crystal; symmetry; case; method; remark; result; expt.
LiIn2Te3I; Cm; -; DFT (PBEsol); -; formation energy -0.5 eV per atom; -
GeSiO4; F-43m; -; HSE06 hybrid DFT; -; formation energy -2.2 eV per atom; -
Au4Ag2Sn3; C2/m, no. 12; -; r2SCAN meta-GGA; -; density of states within about 0.2 eV of the Fermi level 0.293 states/eV per atom; -
Au2Al2SeS3; C2, no. 5; same cell size and shape as Ag2Al2SeS3; DFT (PBEsol); -; electron effective mass 0.32 electron masses; -
Fe4ZnGa3; R-3m, no. 166; -; HISS; doubtful: the run may have ended in a false, metastable or unconverged electronic or spin state; "density of states within about 0.2 eV of the Fermi level 0.278 states/eV per atom; spin polarisation near the Fermi level -40.31 %; largest spin moment on one atom 2.844 μB"; -
GaAl2N2As; P3m1; +1.5% biaxial strain in the (10-10) plane; DFT-LDA; -; density of states within about 0.4 eV of the Fermi level 0.142 states/eV per atom; -
GeSi12C; R3m, no. 160; -; MACE-MPA-0 (machine-learned potential); without LO-TO splitting; highest zone-center phonon 620 cm⁻¹; -
MnIrPt6; I4/mmm, no. 139; ε_biax = +2.4% in the (001) plane, all other strains zero; PBEsol+DMFT; -; calculated band gap 0.0 eV; -
Hf4AgIn3; I4/mmm, no. 139; (100) in-plane biaxial strain of +3%; optB88-vdW; -; density of states within about 0.2 eV of the Fermi level 0.799 states/eV per atom; -
Ta3VNi2; Fmm2, no. 42; -; r2SCAN+rVV10; -; calculated band gap 0.0 eV; -
C5H4N2O3Se2; P-1, no. 2; under an applied pressure of 1.5 GPa; rVV10; -; calculated band gap 1.8 eV; -
VRh3; Pm-3m; +2.4% biaxial strain in the (111) plane, other dimensions held; r2SCAN meta-GGA; -; "mean distance to the nearest neighbour 2.694 Å; shortest distance from V to its first shell of neighbours 2.694 Å; longest distance from V to its first shell of neighbours 2.736 Å"; -
C4H6I2N2Zn; Cmcm, no. 63; -; SevenNet-0+D3(BJ) (machine-learned potential); -; volume 16 Å³ per atom; volume 17.37 Å³/atom (220 K, diffraction)
Gd2B3C2; Cmmm; +1.5% uniaxial strain along [001]; r2SCAN-L; -; magnetic moment 2.0 μB per atom; -
Cd5S4Se; I4/m; -2% uniaxial strain along [001]; TM; -; volume 20 Å³ per atom; -
ordered MnAl0.5Ga0.5; P4/mmm, no. 123; -; PET-OMat-S (machine-learned potential); -; lowest optical phonon at the zone centre (negative if imaginary) -65.61 cm⁻¹; -